First-principles data

## MoAg (space group Pmma)
vdW-DF results
volume: 17 Å³/atom

## beta-cristobalite SiO2 (space group I-42d), -1.5% biaxial strain in the (001) plane
BKS (force field) results
remark: doubtful
energy relative to the unstrained cell: 0.680 meV/atom
mean in-plane stress, positive in tension: -0.312 GPa

## NiAg₂Al (space group F4̄3m, #216)
PET-OMat-S (machine-learned potential) results
volume: 15 Å³/atom

## rock-salt TiN (space group Fm-3m)
PBEsol results
density of states within about 0.2 eV of the Fermi level: 0.404 states/eV per atom
mean Fermi velocity: 7.320 10⁵ m/s
shear modulus (Hill average): 201.0 GPa
Young's modulus (Hill average): 493.1 GPa
elastic constant C11: 641.8 GPa
elastic constant C12: 130.5 GPa
experiment: shear modulus 173 GPa (Brillouin scattering), Young's modulus 450 GPa (298 K), C11 625 GPa (cubic), C12 165 GPa (cubic)

## GaBP₂ (space group P3m1, #156)
SevenNet-l3i5 (machine-learned potential) results
remark: without LO-TO splitting
top optical phonon: 728 cm-1

## rock salt CsF
r²SCAN results
calculated band gap: 6.2 eV
experiment: band gap 10.0 eV

## zinc-blende GaAs (space group F-43m), +2.4% biaxial strain in the (001) plane
PBEsol results
density: 5.165 g/cm³
mean distance to the nearest neighbour: 2.473 Å
shortest distance from Ga to its first shell of neighbours: 2.473 Å
longest distance from Ga to its first shell of neighbours: 2.473 Å
strain normal to the (001) plane: -2.194 %
experiment: unstrained GaAs (zincblende, F-43m): density 5.317 g/cm³

## A15 V₃Sb
PBE results
remark: without LO-TO splitting
top optical phonon: 266 cm-1

## Ni₂C (space group I4/mcm, #140), fixed Ni₂B cell
r²SCAN+rVV10 results
density of states within about 0.2 eV of the Fermi level: 0.489 states/eV per atom
Drude plasma energy (mean over directions): 3.554 eV
Drude plasma energy (in the basal plane): 3.856 eV
Drude plasma energy (along c): 2.855 eV
resistivity times mean free path, ρλ (mean over directions): 13.56 10⁻¹⁶ Ω m²
resistivity times mean free path, ρλ (in the basal plane): 11.38 10⁻¹⁶ Ω m²

## cubic BAs (space group F4̄3m, #216), -1.2% isotropic strain within the (110) plane
MACE-MPA-0 (machine-learned potential) results
energy relative to the unstrained cell: 4.028 meV/atom
mean in-plane stress, positive in tension: -3.946 GPa

## ordered Ga₀.₅In₀.₅N (space group P3m1, #156)
r²SCAN results
calculated band gap: 0.7 eV
experiment: Ga0.5In0.5N (alloy, wurtzite, P63mc): band gap 1.75 eV (film, 295 K, optical absorption)

## ScPb3S4 (space group Pm-3m)
LDA results
shear modulus (Hill average): 29.72 GPa
Young's modulus (Hill average): 78.28 GPa
Poisson's ratio (Hill average): 0.317
longitudinal speed of sound in a polycrystal: 3.941 km/s
transverse speed of sound in a polycrystal: 2.039 km/s
elastic Debye temperature: 238.7 K